{"compound": "MgFeO(BO3)", "space_group": "Pnma", "method": "r2SCAN+U", "cell volume per atom [Å3/atom]": 9.7}
{"compound": "Ge₂Se₃", "space_group": "P2₁/c, no. 14", "method": "optB86b-vdW", "cell volume per atom [Å3/atom]": 26.1}
{"compound": "Fe₅Ge", "space_group": "P3̄m1, no. 164", "method": "r²SCAN", "cell volume per atom [Å3/atom]": 12.0}
{"compound": "MgZnTeSe", "space_group": "Pca21", "method": "r²SCAN", "cell volume per atom [Å3/atom]": 27.6}
{"compound": "ScOs₃B₄", "space_group": "Cmcm, no. 63", "method": "r²SCAN", "cell volume per atom [Å3/atom]": 10.7, "observed": "volume = 10.68 Å³/atom (diffraction)"}
{"compound": "ZrPdSn", "space_group": "F-43m", "method": "r2SCAN+rVV10", "cell volume per atom [Å3/atom]": 21.2, "observed": "volume = 21.05 Å³/atom (diffraction)"}
{"compound": "Cu2MgSiS4", "space_group": "Pmn21", "method": "HSE", "cell volume per atom [Å3/atom]": 19.0, "observed": "volume = 18.83 Å³/atom (293 K, diffraction)"}
{"compound": "Zr₆AlO", "space_group": "R3̄, no. 148", "method": "r²SCAN", "cell volume per atom [Å3/atom]": 19.8}
{"compound": "MnFe5Al6", "space_group": "Cmmm", "method": "r²SCAN", "cell volume per atom [Å3/atom]": 13.0}
{"compound": "BiScTe3", "space_group": "R3m", "method": "HSE", "cell volume per atom [Å3/atom]": 33.0}
{"compound": "titanium oxybromide", "space_group": "Pmmn, no. 59", "method": "rev-vdW-DF2", "cell volume per atom [Å3/atom]": 17.9, "observed": "volume = 18.77 Å³/atom (diffraction)"}
{"compound": "ScCrOTe₂", "space_group": "P1̄, no. 2", "method": "r²SCAN", "cell volume per atom [Å3/atom]": 21.8}
{"compound": "YO(OH)", "space_group": "P21/m", "method": "r²SCAN", "cell volume per atom [Å3/atom]": 11.0}
{"compound": "Pd₅Au₃", "space_group": "Cmmm, no. 65", "method": "r²SCAN", "cell volume per atom [Å3/atom]": 15.9}
{"compound": "SrCu₃Ru₄O₁₂", "space_group": "Im3̄, no. 204", "method": "r²SCAN", "cell volume per atom [Å3/atom]": 10.3}
{"compound": "KAgZrTe₃", "space_group": "Cmcm, no. 63", "method": "r2SCAN+rVV10", "cell volume per atom [Å3/atom]": 30.0}